Simulation summary

compound, symmetry, case, method, remark, result, observed
monoclinic MgZn3O4, #6, -, PBE0, -, computed largest spacing between adjacent energy levels near the Fermi level 3.604 eV; computed electronic gap between occupied and empty levels 3.604 eV, "Mg0.25Zn0.75O (alloy, wurtzite, P63mc): band gap 3.8 eV (film, 300 K, optical absorption)"
orthorhombic YScInN3, #44, -, r2SCAN0, -, computed largest spacing between adjacent energy levels near the Fermi level 3.313 eV; computed electronic gap between occupied and empty levels 3.313 eV, -
elpasolite Cs2NaYF6, #225, "substitutional S impurity at the F site, 8.33% S", HSE06@PBE, -, computed largest spacing between adjacent energy levels near the Fermi level 3.771 eV; computed electronic gap between occupied and empty levels 1.799 eV; cell spin magnetic moment 1 μB; largest local magnetic moment (spin contribution) 0.446 μB, -
WMoSe3Te, P3m1, "neutral Te-on-Se antisite (site 3 of 3), 24-atom cell", PBE+D3(BJ), -, computed largest spacing between adjacent energy levels near the Fermi level 0.540 eV; computed electronic gap between occupied and empty levels 0.540 eV, -
triclinic Al10Sb5PAs4, #1, "neutral P antisite on the As site (site 4 of 4), 40-atom cell", HSE06@PBE, -, computed largest spacing between adjacent energy levels near the Fermi level 1.664 eV; computed electronic gap between occupied and empty levels 1.664 eV, -
CaCH2O3Cl, C2/m, -, HSE06@PBE, -, computed largest spacing between adjacent energy levels near the Fermi level 5.294 eV; computed electronic gap between occupied and empty levels 5.294 eV, -
trigonal W3MoS2Se6, #156, "neutral vacancy on the Se sublattice (site 6 of 6), 36-atom cell", DFT-LDA, -, computed largest spacing between adjacent energy levels near the Fermi level 0.274 eV; computed electronic gap between occupied and empty levels 0.274 eV, -
trigonal MgAl2SiO6, #164, -, HSE, -, computed largest spacing between adjacent energy levels near the Fermi level 3.093 eV; computed electronic gap between occupied and empty levels 3.093 eV, -
hexagonal TiSiC2, #186, "neutral C self-interstitial, 32-atom cell", DFT-LDA, -, computed largest spacing between adjacent energy levels near the Fermi level 0.403 eV; computed electronic gap between occupied and empty levels 0.403 eV, -
rhombohedral Mg2GeSiO6, #146, "neutral Ge antisite on the Si site, 40-atom cell", PBE0@PBE, -, computed largest spacing between adjacent energy levels near the Fermi level 7.225 eV; computed electronic gap between occupied and empty levels 7.225 eV, -
monoclinic ZnSiO3, #12, "neutral vacancy on the O sublattice (next to 3 Si and 1 Zn), 30-atom cell", HSE06@PBE, -, computed largest spacing between adjacent energy levels near the Fermi level 3.548 eV; computed electronic gap between occupied and empty levels 3.548 eV, -
trigonal SnSi4C5, #156, "neutral Si antisite on the C site (site 2 of 5), 40-atom cell", DFT-LDA, -, computed largest spacing between adjacent energy levels near the Fermi level 0.266 eV; computed electronic gap between occupied and empty levels 0.266 eV, -
orthorhombic TiGeSi2O8, #71, "neutral Ti antisite on the Si site, 36-atom cell", GGA-PBEsol, -, computed largest spacing between adjacent energy levels near the Fermi level 1.537 eV; computed electronic gap between occupied and empty levels 1.537 eV, -
orthorhombic Hf3ZrO8, #25, -, SCAN, -, computed largest spacing between adjacent energy levels near the Fermi level 4.933 eV; computed electronic gap between occupied and empty levels 4.933 eV, -
rhombohedral FeBr3, #148, under -2.4% of biaxial strain in the (0001) plane, HSE, -, computed largest spacing between adjacent energy levels near the Fermi level 2.262 eV; computed electronic gap between occupied and empty levels 2.262 eV; largest local magnetic moment (spin contribution) 3.998 μB, "unstrained FeBr3 (R-3): ordered moment 4.9 μB (single crystal, for Fe, 4.8 K, single-crystal neutron diffraction)"
trigonal SrMg2N2, #164, "neutral vacancy on the N sublattice, 30-atom cell", GGA-PBE, "doubtful: the moment doesn't fit the electron count, so bands are partly filled on this k-mesh", computed largest spacing between adjacent energy levels near the Fermi level 1.106 eV; computed electronic gap between occupied and empty levels 0.000 eV, -